Benchmark for Pd20Sb7 (R-3)

Volume: calculated: DFT (r2SCAN) 16.59 Å³/atom; r²SCAN+rVV10 16.35 Å³/atom | expt.: 16.22 Å³/atom (diffraction)
Density: calculated: DFT (r2SCAN) 11.05 g/cm³; r²SCAN+rVV10 11.21 g/cm³ | expt.: 11.3 g/cm³ (rhombohedral, X-ray diffraction)